Calculated properties

In the lab, unstrained Ga1 N1 (wurtzite, P63mc) shows a band gap of 3.4 eV (optical). According to HSE06, Ga1 N1 (on the lattice of AlN) has a calculated band gap of 3.7 eV.
According to PET-OMat-S (machine-learned potential), Mo3 N4 Zr1 (P3̄m1, trigonal) (at 3 GPa) has a volume of 10 Å³/atom.
As measured, Ta (Im-3m) at ambient pressure has a density of 16.6 g/cm³ (bulk). As measured, Ta (bcc, Im-3m) at ambient pressure has a = 3.3 Å (bulk). According to PBEsol, α-Ta (at 4 GPa) has a lattice constant a of 3.261 Å, a density of 17.33 g/cm³, a mean distance to the nearest neighbour of 2.824 Å, a shortest distance from Ta to its first shell of neighbours of 2.824 Å, a longest distance from Ta to its first shell of neighbours of 2.824 Å and a change in volume of -1.824 %.
According to LDA, Cd3 Se1 Te2 (P3m1, trigonal) (at 3 GPa) has a lowest optical phonon at the zone centre (negative if imaginary) of 20.30 cm⁻¹.
At the PBEsol level, ζ′-Au₅Sn (+1.5% biaxial strain in the (0001) plane) shows a density of states within about 0.2 eV of the Fermi level of 0.297 states/eV per atom.
When Al1 Ni1 (Pm-3m) is measured, the volume is 11.96 Å³/atom (diffraction). At the PBEsol level, Al1 Ni1 (R3̄m, rhombohedral) shows a volume of 12 Å³/atom.
According to PET-OMat-S (machine-learned potential), Co2 Ni1 Ru3 (Cmmm, orthorhombic) has a volume of 12 Å³/atom.
At the PBE level, HfN (P63/mmc) (remark: without LO-TO splitting) shows a top optical phonon of 645 cm-1.